DFT results

crystal & symmetry & case & functional & volume per atom [Å³ per atom] & observed \\
\hline
monoclinic hafnium titanium oxide (HfTiO4) & No. 7 & - & GGA-PBEsol & 10.7 & - \\
orthorhombic AgNS2 & No. 44 & - & r²SCAN+D3(BJ) & 17.7 & - \\
orthorhombic TiTaAl2 intermetallic & No. 38 & - & SevenNet-l3i5 (machine-learned potential) & 16.6 & - \\
PbSn & R-3m & - & MACE-MPA-0 (machine-learned potential) & 29.9 & - \\
cubic zinc hafnium fluoride (ZnHfF6) & No. 225 & - & SevenNet-l3i5 (machine-learned potential) & 16.7 & - \\
Hf2Nb3CN4 & Immm & - & GGA-PBE & 11.4 & - \\
orthorhombic Sb2S3 & No. 62 & - & r²SCAN+D3(BJ) & 24.6 & volume 24.37 Å³/atom (diffraction) \\
orthorhombic IrRh intermetallic & No. 25 & - & PET-OMat-S (machine-learned potential) & 14.3 & - \\
trigonal PbGe2C & No. 156 & (0001) biaxial strain, ε = -3% & rev-vdW-DF2 & 19.2 & - \\
tetragonal SiS2 & I-42d & +1.5% biaxial strain in the (001) plane & PBE+D3(BJ) & 21.2 & unstrained SiS2 (I-42d): volume 21.34 Å³/atom (diffraction) \\
rhombohedral magnesium zinc oxide (Mg2Zn3O5) & No. 166 & under uniaxial strain of +1% in the [11-20] direction & GGA-PBE & 10.0 & - \\
orthorhombic PdGe & - & (010) biaxial strain, ε = +1% & GGA-PBEsol & 15.9 & unstrained PdGe (Pnma): volume 15.75 Å³/atom (diffraction) \\